First-principles data

HISS predicts that CdPb2I6 (space group C2/m) has a calculated minimum vertical band gap of 3.437 eV.

hybrid DFT (HSE06) gives Li2Tl2STe3 (space group C2) an electron effective mass of 0.20 m_e.

r²SCAN+D3(BJ)-ATM predicts that RbCdInI₆ (space group P312, no. 149) has a hole effective mass mh* harmonically averaged over directions of 1.218 m_e.

DFT (r2SCAN) predicts that Mn2FeSn (space group F-43m) has a volume per atom of 14.9 A^3/atom.

SCAN predicts that Ba₂MgRh (space group R3m, no. 160) has a formation energy per atom of -0.25 eV atom⁻¹.

DFT (r2SCAN) gives CsCl-type TiRu (-3% uniaxial deformation along [111]) a lowest ω_opt(Γ) (< 0 if imaginary) of 225.5 1/cm.

MACE-MPA-0 (machine-learned potential) gives Ba2CN2O (space group R-3m) an incompressibility of 61 GPa.

DFT (LDA) gives Zr2AlSi2 (space group C2/c) (remark: doubtful: it includes the strain energy of another functional's geometry) a formation energy per atom of -0.80 eV atom⁻¹.

DFT (PBEsol) predicts that L12 Pd₃Ag (ε_biax = -1.5% in the (001) plane) has a DOS within ~0.2 eV of EF of 1.021 states/eV per atom, a strain energy Es of 3.836 meV/atom and an average of the two in-plane principal stresses (tension taken as positive) of -2.814 GPa.

DFT (LDA) predicts that CsYBiH (space group P3m1, no. 156) (remark: doubtful) has a hole effective mass mh* harmonically averaged over directions of 1.096 m_e.

vdW-DF3-opt1 gives MgZn₂S₃ (space group I-4m2, no. 119) a volume per atom of 20.3 A^3/atom.

SCAN+rVV10 gives magnesium orthogermanate (space group Cmc2₁, no. 36) a calculated minimum vertical band gap of 4.234 eV. In experiments on Mg2GeO4 (spinel, Fd-3m), the optical gap is 5.1 eV (film, spectroscopic ellipsometry).

DFT (r2SCAN) predicts that La₂PTe (space group R-3m, no. 166) has a volume per atom of 30.9 A^3/atom.

DFT (PBEsol) predicts that Ir₃Zn (space group P4/mmm, no. 123) has a bulk resistivity at room temperature of 7.6 uOhm cm.

DFT (r2SCAN) gives RuPd₂NiGe₂ (space group P-4m2, no. 115) a DOS within ~0.2 eV of EF of 0.735 states/eV per atom.

hybrid DFT (HSE06) gives BaPt₂Ni (space group R-3m, no. 166) (in the BaIr₂Ni lattice) a calculated electronic band gap of 0.00 eV.

hybrid DFT (HSE06) gives NaScBi₂O₆ (space group R3, no. 146) (ε_biax = -1.5% in the (0001) plane) a calculated minimum vertical band gap of 1.913 eV.

r²SCAN-L predicts that C15 TaV₂ (space group Fd-3m, no. 227) has a calculated electronic band gap of 0.00 eV. When it is measured, the band gap is 0 eV (C-15, a metal, no gap).

r²SCAN+D3(BJ) predicts that CaInGeH (space group P3m1, no. 156) has a volume per atom of 19.9 A^3/atom.

CAM-B3LYP predicts that In3GaPSb3 (space group Pm) has a calculated electronic band gap of 2.24 eV.

SevenNet-0 (machine-learned potential) predicts that Cr₃Co₆In₂Ga (space group Immm, no. 71) has a largest normal-mode wavenumber at the simulation cell's Brillouin-zone center of 207.5 1/cm and a mixing energy relative to CrCo₂In and CrCo₂Ga in the Fm-3m structure of -10.02 meV/atom.

PET-OMAD-S (machine-learned potential) gives Cd2PbS2Se (space group P1) (on the lattice of Cd2HgS2Se) (remark: without LO-TO splitting) a maximum zone-center phonon frequency (no LO-TO splitting) of 255 1/cm.

HSE06+D3(BJ) gives gamma-InSe (space group R3m) (+2.4% biaxial strain in the (0001) plane, other dimensions held) a calculated electronic band gap of 0.78 eV. In the lab, unstrained InSe (R3m) shows a band gap of 1.35 eV (at an unstated temperature, from exciton peaks in transmission).

SevenNet-l3i5 (machine-learned potential) predicts that CdPb₂Zn₂Se₅ (space group R3m, no. 160) has a volume per atom of 30.6 A^3/atom.

MACE-MPA-0 (machine-learned potential) gives CsAcTeSe (space group R3m) (+1% uniaxial strain along [11-20], other dimensions held) a strain energy Es of 0.631 meV/atom and an axial stress under uniaxial loading (tensile positive) of 0.459 GPa.

GAM predicts that Ta₂V (space group P4/nmm, no. 129) (in the Ta₂Mo lattice) has a DOS within ~0.2 eV of EF of 1.527 states/eV per atom.

DFT (r2SCAN) gives Cd₂ZnTe₃ (space group Cmc2₁, no. 36) a volume per atom of 32.9 A^3/atom.

hybrid DFT (HSE06) gives Sc₄AsSbPBi (space group P2/m, no. 10) a volume per atom of 22.9 A^3/atom.

MACE-MPA-0+D3(BJ) (machine-learned potential) predicts that Y4Se3SCl4 (space group Fmm2) has a formation energy per atom of -2.23 eV atom⁻¹.

DFT (r2SCAN) predicts that CuHfAs2 (space group R-3m) has a DOS within ~0.2 eV of EF of 0.579 states/eV per atom and an avg. Fermi velocity vF of 5.066 10⁵ m/s.

DFT (PBEsol) predicts that TaNbW₃ (space group I4mm, no. 107) has a DOS within ~0.2 eV of EF of 0.491 states/eV per atom, a Voigt–Reuss–Hill shear modulus of 110.2 GPa, an E_VRH of 290.9 GPa, an elastic stiffness coefficient c11 of 452.1 GPa, an elastic stiffness coefficient c12 of 173.2 GPa and an elastic stiffness coefficient c13 of 184.1 GPa.

hybrid DFT (HSE06) gives silver aluminium diselenide (space group I-42d, no. 122) (in the AgAlS₂ lattice) a calculated electronic band gap of 2.85 eV. In experiments on unstrained AgAlSe2 (chalcopyrite, I-42d), the band gap is 2.55 eV.